When TiO(SO4) in Pna21 is calculated with DFT (r2SCAN), the calculated Eg is 3.09 eV.

When NOZr3 in No. 148 is calculated with DFT (r2SCAN), the r2SCAN resistivity of a square wire of width 8 nm at 300 K, including any spin-orbit correction is 65.6 μΩ-cm, the Drude relaxation time at 300 K is 6.96 fs, the phonon-limited resistivity at 77 K from the Ziman formula (r2SCAN, including any spin-orbit correction) is 8.23 μΩ-cm, the r2SCAN plasma frequency is 2.98 eV, the (1/ρ)(dρ/dT) of the phonon-limited resistivity at 300 K in r2SCAN with any SOC correction is 0.407 % per K and the ρ_max/ρ_min over directions (r2SCAN, SOC-corrected where applicable) is 1.89.

When Sb3Zr2 in No. 148 is calculated with DFT (r2SCAN), the modulus of rigidity is 16 GPa and the Young's modulus E is 42 GPa.

We ran r2SCAN+D4 on Bi2TeSe5 in P21/m and found that its bulk modulus B is 16 GPa.

When GaS4Sb in No. 10 is calculated with strained cells' levels (r2SCAN, without spin-orbit coupling), the CBM deformation potential E_def is 1.3 eV.

When B2C2Ca in No. 140 is calculated with r2SCAN+rVV10, the calculated density is 2.72 g/cm³, the formation energy ΔEcp relative to the most competing phases is -80 meV atom⁻¹ and the cohesive energy is 6.49 eV atom⁻¹.

When Ga4GeSb2Te in No. 121 is calculated with strained cells' levels (r2SCAN, without spin-orbit coupling), the CBM deformation potential E_def is 6.5 eV.

We ran Boltzmann equation in the hybrid HSE06 on Ni2Ge3O8 in C2/m (temperature: 300) (remark: without scattering by spins) and found that its orientationally averaged κph at T = 300 K from the BTE with HSE06 force constants is 17.19 W m⁻¹ K⁻¹, its HSE06-BTE phonon thermal conductivity at 300 K, minimised over all directions is 12.69 W m⁻¹ K⁻¹ and its κL,max/κL,min at 300 K (HSE06, BTE) is 1.70.

We ran Meep, on r2SCAN+rVV10 on α-Sc and found that its wire-grid extinction ratio (ER) at λ = 365 nm is 18.1 dB and its transmission of the wire grid at 365 nm is 62 %.

We ran HSE06+D3 on 1T-HfS2 in P-3m1 and found that its magnetization M is 0.00 μB per atom.

As measured, BAs (F-43m) has a thermal conductivity of 2400 W/(m K) (295 K, nanosecond TDTR with no transducer) and a thermal conductivity of 1000 W/(m K) (zincblende, single crystal, grown by CVT with NH4I). We ran DFT (r2SCAN) on cubic BAs in F-43m and found that its r2SCAN-BTE κl ∥ a at 300 K is 1408.43 W m⁻¹ K⁻¹, its lattice thermal cond. κ_latt ∥ b (T = 300 K, r2SCAN, Boltzmann eq.) is 1408.43 W m⁻¹ K⁻¹, its c-axis lattice thermal conductivity at 300 K from the Boltzmann transport equation with r2SCAN is 1408.43 W m⁻¹ K⁻¹, its phonon mean-free-path at a normalised accumulated thermal conductivity of 0.5 at 300 K (Peierls–Boltzmann equation, r²SCAN) is 1298.6 nm, its average LTC at 300 K excluding isotope scattering, from r2SCAN Boltzmann transport calculations is 1654.90 W m⁻¹ K⁻¹ and its τ_4ph⁻¹/τ_tot⁻¹ for heat-carrying modes (r2SCAN-BTE, T = 300 K) is 24.1 %.

When Co4Ni3 in No. 166 is calculated with r2SCAN+rVV10, the formation energy is 0.01 eV atom⁻¹.

When Mo5Ta6Ti (100) in No. 65 is calculated with r2SCAN+rVV10, the workfunction is 4.77 eV.

We ran hybrid DFT (HSE06) on Co4CuGaSe8 in No. 216 and found that its lattice thermal conductivity along the a axis at 300 K from the Boltzmann transport equation with HSE06 is 13.77 W m⁻¹ K⁻¹, its phononic thermal conductivity κph parallel to the crystallographic b axis at 300 K from the BTE at the HSE06 level is 13.77 W m⁻¹ K⁻¹, its lattice part of the thermal conductivity parallel to c at 300 K (Boltzmann transport theory, HSE06 hybrid DFT) is 13.77 W m⁻¹ K⁻¹, its κ-weighted median phonon MFP (HSE06, BTE, 300 K) is 154.5 nm, its average lattice thermal conductivity without isotope scattering at 300 K from the Boltzmann transport equation using HSE06 is 14.03 W m⁻¹ K⁻¹ and its τ_4ph⁻¹/τ_tot⁻¹ for heat-carrying phonons at T = 300 K (HSE06, Boltzmann equation) is 4.2 %.

When beta-Al2O5Ti in No. 63 is calculated with hybrid DFT (HSE06), the magnetization M is 0.00 μB per atom.

When Hg4SSe3 (10-10) in No. 154 is calculated with r2SCAN+rVV10, the surface energy σ is 0.32 J/m^2.

When cristobalite-type AsBO4 in No. 82 is calculated with DFT (r2SCAN), the formation energy is -1.80 eV atom⁻¹.

When Cu2B2Se3S in C2 is calculated with DFT (r2SCAN), the r2SCAN-BTE κl ∥ a at 300 K is 7.51 W m⁻¹ K⁻¹, the lattice thermal cond. κ_latt ∥ b (T = 300 K, r2SCAN, Boltzmann eq.) is 6.80 W m⁻¹ K⁻¹, the c-axis lattice thermal conductivity at 300 K from the Boltzmann transport equation with r2SCAN is 6.82 W m⁻¹ K⁻¹, the phonon mean-free-path at a normalised accumulated thermal conductivity of 0.5 at 300 K (Peierls–Boltzmann equation, r²SCAN) is 123.8 nm, the average LTC at 300 K excluding isotope scattering, from r2SCAN Boltzmann transport calculations is 7.19 W m⁻¹ K⁻¹ and the τ_4ph⁻¹/τ_tot⁻¹ for heat-carrying modes (r2SCAN-BTE, T = 300 K) is 6.0 %.

We ran DFT (r2SCAN) on MoO12Y6 in No. 148 and found that its r2SCAN-BTE κl ∥ a at 300 K is 3.25 W m⁻¹ K⁻¹, its lattice thermal cond. κ_latt ∥ b (T = 300 K, r2SCAN, Boltzmann eq.) is 3.25 W m⁻¹ K⁻¹, its c-axis lattice thermal conductivity at 300 K from the Boltzmann transport equation with r2SCAN is 4.33 W m⁻¹ K⁻¹, its phonon mean-free-path at a normalised accumulated thermal conductivity of 0.5 at 300 K (Peierls–Boltzmann equation, r²SCAN) is 31.0 nm, its average LTC at 300 K excluding isotope scattering, from r2SCAN Boltzmann transport calculations is 3.61 W m⁻¹ K⁻¹ and its τ_4ph⁻¹/τ_tot⁻¹ for heat-carrying modes (r2SCAN-BTE, T = 300 K) is 11.1 %.

We ran DFT (r2SCAN) on Bi2MnO6Sc (110) in No. 14 (remark: perhaps lowered by a distortion) and found that its surface energy σ is 0.70 J/m^2.

We ran DFT (r2SCAN) on Sc2Si in No. 63 and found that its calculated density is 3.18 g/cm³, its formation energy ΔEcp relative to the most competing phases is 96 meV atom⁻¹, its cohesive energy is 4.86 eV atom⁻¹ and its D(EF) is 0.36 per eV per atom.

We ran Boltzmann equation in r2SCAN on AuBaO2 in No. 12 and found that its off-diagonal fraction κOD/κL at 300 K (BTE, r2SCAN) is 5.07 %, its lattice thermal conductivity anisotropy ratio κ_max/κ_min at 300 K (BTE, r2SCAN) is 2.02, its minimum over directions of the lattice thermal conductivity κl at 300 K from r2SCAN Boltzmann transport is 2.57 W m⁻¹ K⁻¹, its average frequency-normalised phonon broadening at 300 K at the r2SCAN level is 3.2 % and its avg. lattice thermal conductivity (LTC) at 300 K with the r2SCAN meta-GGA is 3.51 W m⁻¹ K⁻¹.

When Bi2Ga4O9 in P21212 is calculated with DFT (r2SCAN), the calculated density is 7.15 g/cm³, the formation energy ΔEcp relative to the most competing phases is -21 meV atom⁻¹ and the cohesive energy is 4.61 eV atom⁻¹.

We ran DFT (r2SCAN) on Ga3Y5 (10-11) in No. 193 and found that its workfunction is 3.17 eV.